monoclinic H1 Lu2 Nb1 O6 [No. 3], spin-paired calculation; r2SCAN; calculated energy gap 4.1 eV
AlPO4-34 [R-3]; r²SCAN+rVV10; calculated energy gap 6.4 eV; vs experimental value: AlPO4 (phase not stated): optical gap = 8.1 eV
orthorhombic Ga2 Hg1 Lu1 Zr1 [No. 26]; r2SCAN; calculated energy gap 0.0 eV
trigonal Li1 Lu1 P2 Se6 [No. 163]; HSE06; calculated energy gap 2.7 eV
triclinic Cs34 S24 Sr7 [No. 1]; HSE06; calculated energy gap 3.0 eV
tetragonal ordered K0.5Li0.5N [No. 131]; PBE; calculated energy gap 0.0 eV
orthorhombic I1 N1 Ti1 [No. 29]; r²SCAN+rVV10; calculated energy gap 1.1 eV
orthorhombic Ba1 Cu1 S3 Tb1 [No. 63]; r²SCAN+rVV10 (remark: 4f levels left out); calculated energy gap 1.3 eV
KLuHgF6 [P-6]; HSE06; calculated energy gap 5.3 eV
hexagonal Ir2 O9 Rb2 Sr2 [No. 187]; r2SCAN; calculated energy gap 1.1 eV
monoclinic Ca5 O11 Y4 [No. 12]; HSE06; calculated energy gap 5.1 eV
orthorhombic Au3 Mg4 Sc1 [No. 55]; r2SCAN; calculated energy gap 0.0 eV
orthorhombic Au2 Ra1 Sn1 Te4 [No. 23]; HSE06; calculated energy gap 0.6 eV
Li2SiF6 [P312]; G0W0 with spin-orbit coupling; calculated energy gap 14.2 eV
trigonal F4 Lu2 O2 Sr1 [No. 164]; HSE06; calculated energy gap 6.4 eV
fluoborite (Mg3(BO3)F3); HSE06; calculated energy gap 7.6 eV
tetragonal Cu1 F1 Se1 Sr1 [No. 129]; r²SCANh; calculated energy gap 2.5 eV; vs experimental value: Cu1 F1 Se1 Sr1 (P4/nmm): optical gap = 2.8 eV (at an unstated temperature, by optical transmission, on a film)
orthorhombic B1 F1 O1 [No. 38]; r²SCAN+rVV10; calculated energy gap 7.8 eV
Ni2HfO4 [I41/a]; r2SCAN; calculated energy gap 0.2 eV
RaBaPb [Pm]; HSE06; calculated energy gap 0.2 eV
monoclinic Br7 Mg1 Mn1 W1 [No. 13]; r²SCAN+U+rVV10; calculated energy gap 3.9 eV
KBeGaAs2 [I-4m2]; HSE06; calculated energy gap 1.1 eV
trigonal Cs2 I3 Rb1 [No. 164]; HSEsol; calculated energy gap 4.8 eV
Fe3Co [R-3m]; r2SCAN; calculated energy gap 0.0 eV
cubic Cs3 Te4 V1 [No. 217]; HSE06; calculated energy gap 1.7 eV
AcTcO3 [R-3c]; r2SCAN; calculated energy gap 0.0 eV
rhombohedral ordered Cs0.5Rb0.5Cl [No. 166]; DD-r²SCANH with spin-orbit coupling; calculated energy gap 8.5 eV
calcite-type MgCO3; DD-r²SCANH; calculated energy gap 9.8 eV
cubic perovskite PbMnO3; r2SCAN; calculated energy gap 0.2 eV
triclinic H1 K1 O4 S1 [No. 1], start: r²SCAN; GW (G₀W₀@r²SCAN); calculated energy gap 9.6 eV
tetragonal Cu2 La1 O4 Tl1 [No. 123]; HSE06; calculated energy gap 2.1 eV
Hg7F12 [P4/mmm]; r2SCAN; calculated energy gap 1.1 eV